In experiments on bulk Li2ZrO3 (C2/c), the smallest direct gap is 5.5 eV (powder, UV-vis diffuse reflectance). We ran HSE06@PBE on the (010) surface of monoclinic Li2ZrO3 in C2/c (9.1 Å film) and found that its computed smallest direct gap is 5.050 eV. When the CuPt-ordered Ga0.5Al0.5As(11-20) surface (d_slab = 4.1 Å) is calculated with PBE, the computed smallest direct gap is 1.861 eV. When the rhombohedral TaTiB2(10-10) surface in No. 166 (d_slab = 4.7 Å) is calculated with AM05 (remark: doubtful: it includes the strain energy of another functional's geometry), the γ_surf is 4.05 J/m². We ran MACE-MPA-0 (machine-learned potential) on hexagonal Ta5NbN6 in No. 189 and found that its enthalpy of formation is -1.03 eV per atom. We ran LDA on monoclinic ordered Sc0.8Al0.1In0.1N in No. 10 and found that its mean interatomic distance between indium and its 6 nearest neighbouring atoms is 2.246 Å and its mean interatomic distance between aluminum and its 6 nearest neighbouring atoms is 2.131 Å. We ran GFN1-xTB (tight binding) on trigonal NbWS3Se in No. 156 and found that its electronic density of states near the Fermi level (within about 0.4 eV) is 0.529 states/eV per atom. When a neutral O vacancy defect (site 1 of 4) in monoclinic LaYTa2O8 in No. 5 (24 atoms/cell) is calculated with AM05, the computed maximum gap around the Fermi energy is 2.427 eV and the computed energy gap between occupied and unoccupied states is 1.226 eV. We ran r²SCAN on monoclinic Zr4CN3 in No. 10 and found that its unit-cell parameter a is 5.524 Å, its length of lattice vector b is 3.212 Å, its cell length c is 5.556 Å, its mass per unit volume is 7.056 g/cm^3, its ⟨d_NN⟩ is 2.303 Å and its mean interatomic distance between carbon and its 6 nearest neighbouring atoms is 2.299 Å. As measured, TiN (Fm-3m) has a work function of 3.74 eV. We ran PBEsol on the titanium nitride(110) surface (d_slab = 10.4 Å) and found that its electron work function is 3.21 eV. When the rhombohedral ordered AlP0.5Sb0.5(11-20) surface in No. 160 (d_slab = 8.3 Å) is calculated with PBE0@PBE, the computed smallest direct gap is 2.563 eV. We ran PW91 on the orthorhombic YSc2In2N5(010) surface in No. 44 (d_slab = 9.2 Å) and found that its VBM depth below vacuum is 3.95 eV. When the (11-20) surface of In3GaAlSb5 in R3m (9.0 Å film) is calculated with r²SCAN, the VBM depth below vacuum is 4.86 eV. When the rhombohedral ordered Ga0.2Al0.8P0.4Sb0.6(11-20) surface in No. 160 (d_slab = 6.2 Å) is calculated with SevenNet-l3i5 (machine-learned potential), the γ_surf is 0.53 J/m². We ran PBEsol on InGaAs2 in P3m1 (remark: doubtful: the cell and its end members may not have kept one structure) and found that its energy relative to the composition-weighted average of InAs and GaAs in their P63mc forms is 29.48 meV/atom. We ran PBEsol on monoclinic ordered Zr0.25Ti0.75Si in No. 6 and found that its bulk elastic modulus is 154 GPa. We ran PBEsol on the orthorhombic scandium monogermanide(001) surface in No. 63 (d_slab = 5.6 Å) and found that its ⟨d_NN⟩ is 2.661 Å, its vertical distance between the film's topmost and bottommost nuclei is 4.005 Å and its separation of the closest pair of atoms is 2.540 Å. When the rock-salt zirconium carbide(001) surface in No. 225 (d_slab = 11.8 Å) is calculated with PBE, the ⟨d_NN⟩ is 2.308 Å, the vertical distance between the film's topmost and bottommost nuclei is 9.403 Å and the separation of the closest pair of atoms is 2.250 Å. When Y3Sc2InN6 in P2/m is calculated with r²SCAN, the unit-cell parameter a is 5.811 Å, the length of lattice vector b is 3.362 Å and the cell length c is 8.209 Å. We ran PBE0@PBE on a freestanding sheet of InSbTe3 (remark: doubtful) and found that its VBM depth below vacuum is 5.66 eV. When monoclinic ordered Cs0.5K1.5AgBi in No. 6 is calculated with PBE (remark: doubtful), the average ε_∞ is 8.436 and the n_∞ (orientational average) is 2.905. We ran PBEsol on In2TaSbO8 in Cm (remark: doubtful) and found that its m_h* (harmonic average over directions) is 1.425 mₑ. When tetragonal ordered In0.25Ga0.75Te in No. 121 is calculated with LDA (remark: doubtful: it includes the strain energy of another functional's geometry), the enthalpy of formation is -0.14 eV per atom. When a freestanding sheet of monoclinic TiSnS2Se2 in No. 8 (2 layers thick) is calculated with rev-vdW-DF2 (remark: doubtful), the electron work function is 5.86 eV. We ran r²SCAN on the rhombohedral Zr2CN(11-20) surface in No. 166 (d_slab = 6.5 Å) and found that its γ_surf is 3.14 J/m².